First-principles data

Within r²SCAN+U, monoclinic CsMoF₄ (P2₁/c) is found to have a computed energy band gap of 3.91 eV.
Within HSE06, tetragonal Ca₂SnBiN (P4/mmm) is found to have a computed energy band gap of 0.00 eV.
orthorhombic FeCo₂Ge₂ (Pmma) was studied in HSE06, where its computed energy band gap equals 0.00 eV.
cubic Na₆CdI₈ (Fm-3m) was studied in r²SCAN+rVV10, where its computed energy band gap equals 2.95 eV.
Within r²SCAN, orthorhombic Ba₃Zn₄Si₄ (Immm) is found to have a computed energy band gap of 0.00 eV.
Within HSE06, monoclinic KBeVTe₃ (P2₁/m) is found to have a computed energy band gap of 0.17 eV.
trigonal copper germanium selenide (Cu₂GeSe₃) (P31m) was studied in HSE06, where its computed energy band gap equals 0.00 eV. When Cu2GeSe3 (Imm2) is measured, the band gap is 0.78 eV (direct).
Within r²SCAN+rVV10, rhombohedral tantalum ditelluride (TaTe₂) (R-3m) is found to have a computed energy band gap of 0.00 eV. Measurements on TaTe2 (C2/m) find a band gap of 0 eV (metallic, no gap).
CdV2O6 (C2/m) was studied in HSE06, where its computed energy band gap equals 4.15 eV.
monoclinic La₆RuSe₅ (C2/m) was studied in HSE06, where its computed energy band gap equals 0.00 eV.
cubic La₃InB (Pm-3m) was studied in r²SCAN, where its computed energy band gap equals 0.00 eV.
LiNbRhIn (F-43m) was studied in HSE06, where its computed energy band gap equals 1.10 eV.
monoclinic MgAu₆Ge₂ (C2/m) was studied in HSE06, where its computed energy band gap equals 0.00 eV.
Within r²SCAN+rVV10, Bi2Cu2ScO4Se2 (I4/mmm) is found to have a computed energy band gap of 0.00 eV.
rhombohedral ordered GeTe₀.₂₅Se₀.₇₅ (R3m) was studied in HSE06, where its computed energy band gap equals 0.36 eV.
monoclinic YAgCl₄ (P2/m) was studied in r²SCAN+rVV10, where its computed energy band gap equals 2.97 eV.
trigonal RbAgCrO₄ (P31c) was studied in r²SCAN, where its computed energy band gap equals 2.43 eV.
monoclinic LiTiCl₄ (P2/m) was studied in r²SCAN+U+rVV10, where its computed energy band gap equals 1.98 eV.
Within HSE06, tetragonal Ra₃Y₂O₅Cl₂ (I4/mmm) is found to have a computed energy band gap of 5.18 eV.
Within r²SCAN, rhombohedral Cs₂BaZn₃F₁₂ (R-3m) is found to have a computed energy band gap of 0.00 eV.
rhombohedral Na₃PmCl₆ (R3) was studied in HSE06 (remark: 4f levels left out), where its computed energy band gap equals 6.53 eV.
Within HSE06, monoclinic CaLaBr₄ (C2/c) is found to have a computed energy band gap of 0.00 eV.
NbFeRuIr (Pmmm) was studied in HSE06, where its computed energy band gap equals 0.00 eV.
rhombohedral BaAg₈Se₆ (R-3) was studied in HSE06, where its computed energy band gap equals 0.00 eV.
monoclinic Sr₂AgNpO₆ (C2/m) was studied in HSE06, where its computed energy band gap equals 1.51 eV.
Within r²SCAN+rVV10, KLiSnAs2 (C2/m) is found to have a computed energy band gap of 0.21 eV.
Within r²SCAN, Zr2Ge (I4/mcm) is found to have a computed energy band gap of 0.00 eV.
triclinic La₄Ni₃FeO₁₂ (P-1) was studied in HSE06, where its computed energy band gap equals 0.00 eV.
Within HSE06, monoclinic K₃SbO₄ (P2/c) is found to have a computed energy band gap of 3.72 eV.
Within HSE06, rhombohedral NdIrH₆ (R-3m) (remark: 4f levels left out) is found to have a computed energy band gap of 3.12 eV.
Within r²SCAN+U, Tl4V3F10 (I4/mmm) is found to have a computed energy band gap of 1.20 eV.
Within HSE06, hexagonal SrPdSn (P-62m) is found to have a computed energy band gap of 0.00 eV.